First-principles data

Crystal & Space group & System & Functional & Remark & Result & measured \\
\hline
MnIrCoGe & F-43m & at 9 GPa & LDA & - & total magnetic moment per atom 1.26 μB per atom & - \\
Li2O & Pnma & +1% uniaxial strain along [010] & r2SCAN & - & mean atomic volume 7.6 A^3/atom & unstrained Li2O (Fm-3m): volume = 8.22 Å³/atom (diffraction) \\
Na3MnH6 & R-3 & -2.4% biaxial strain in the (11-20) plane & TASK & - & highest spin magnetic moment among all atomic sites 3.687 μ_B & - \\
intermetallic Cu$_3$Ni & Pm$\bar{3}$m, No. 221 & at the lattice parameters of Cu$_3$Al & PBEsol & - & total magnetic moment per atom 0.00 μB per atom & - \\
intermetallic Mo$_4$W$_5$ & P$\bar{3}$m1, No. 164 & - & PBEsol & - & lowest ω$_{opt}$(Γ) (< 0 if imaginary) 117.5 1/cm & - \\
ordered Mg$_{0.25}$Cd$_{0.25}$Zn$_{0.5}$Te & Amm2, No. 38 & - & MACE-MPA-0 (machine-learned potential) & - & lowest ω$_{opt}$(Γ) (< 0 if imaginary) 31.90 1/cm & - \\
francium rhodium fluoride (FrRhF$_6$) & R$\bar{3}$, No. 148 & - & PBEsol & - & total magnetic moment per atom 0.25 μB per atom & - \\
calcium palladium platinum nitride (Ca$_2$PdPtN$_2$) & Pmmm, No. 47 & - & PBEsol & - & enthalpy of formation -0.71 eV per atom & - \\
intermetallic Au$_5$Pd & P4/mmm, No. 123 & - & r²SCAN+rVV10 & - & calculated VBM–CBM gap 0.00 eV & - \\
PbSi6C7 & R3m & - & r2SCAN & - & mass density 4.811 g/cm³; mean nearest-neighbour (NN) spacing 1.898 Å; cell parameter a 3.164 Å; c 54.93 Å; average Pb-site bond length (4 nearest neighbors) 2.164 Å & - \\
scandium indium yttrium nitride (Sc$_2$InYN$_4$) & Cmmm, No. 65 & - & HSE06 & - & calculated VBM–CBM gap 1.84 eV & - \\
CsK$_2$ScP$_2$O$_8$ & P$\bar{3}$m1, No. 164 & -1.2% strain applied along the [11$\bar{2}$0] axis & HSEsol & - & calculated min. direct gap 6.461 eV; energy difference ΔE with respect to the unstrained lattice 0.887 meV atom⁻¹; uniaxial normal stress (compression negative) -1.635 GPa & - \\
CdAl4As4Te & R3m & - & PBEsol & doubtful & mean clamped-ion dielectric constant 9.863; average κ$_L$ at room temperature 8.252 W m-1 K-1; lattice thermal conductivity perpendicular to the c axis at room temperature 11.23 W m-1 K-1; κ$_{ph}$ ∥ c at room temperature 2.302 W m-1 K-1; average lattice thermal conductivity of the isotopically pure crystal at room temperature 8.276 W m-1 K-1; orientationally averaged refractive index in the long-wavelength limit 3.141 & - \\
lead indium oxide (Pb$_3$InO) & Pm$\bar{3}$m, No. 221 & - & r2SCAN & - & mean atomic volume 25.5 A^3/atom & - \\
ordered In$_{0.5}$Ga$_{0.5}$P$_{0.25}$As$_{0.75}$ & R3m, No. 160 & - & r2SCAN & - & calculated VBM–CBM gap 0.21 eV & - \\
AgAl3As2Te2 & P-4m2 & +1.6% biaxial strain in the (100) plane, other dimensions held & HSE06 & - & calculated min. direct gap 1.551 eV & - \\
TaHf2AlB8 & P6/mmm & - & HSE06 & doubtful: it includes the strain energy of another functional's geometry & enthalpy of formation -0.71 eV per atom & - \\
K$_2$BiOF$_5$ & I4mm, No. 107 & - & PBEsol & - & effective mass of electrons 1.00 mₑ & - \\
Nb4Pt & C2/m & - & r2SCAN & - & mass density 10.92 g/cm³; mean nearest-neighbour (NN) spacing 2.748 Å; cell parameter a 13.41 Å; b 4.656 Å; c 2.780 Å; β angle of the conventional unit cell 96.83 deg & - \\
intermetallic TaMoW$_2$ & Fm$\bar{3}$m, No. 225 & - & rMS-RPBEl & - & mean atomic volume 16.2 A^3/atom & - \\
ordered SnS$_{0.25}$Se$_{0.75}$ & R$\bar{3}$m, No. 166 & -3.6% strain applied along the [1$\bar{1}$00] axis & LC-ωPBE+SOC & doubtful: the cells may be in different spin or electronic states, so their differences needn't come from the stated change & calculated min. direct gap 0.426 eV; energy difference ΔE with respect to the unstrained lattice 12.11 meV atom⁻¹; uniaxial normal stress (compression negative) -2.410 GPa & unstrained SnS0.25Se0.75 (alloy, Pnma): band gap = 0.99 eV (77 K) \\
YClIBr & C2, No. 5 & - & HSE06+D3 & - & mean nearest-neighbour (NN) distance of bromine for a coordination number of 2 2.798 Å; mean nearest-neighbour (NN) distance of iodine for a coordination number of 2 3.020 Å & - \\
intermetallic VNb$_3$ & P4/mmm, No. 123 & - & WC & - & mean atomic volume 16.5 A^3/atom & - \\
Ga$_3$As$_2$Sb & Pmn2$_1$, No. 31 & - & r2SCAN & - & mean atomic volume 24.7 A^3/atom & - \\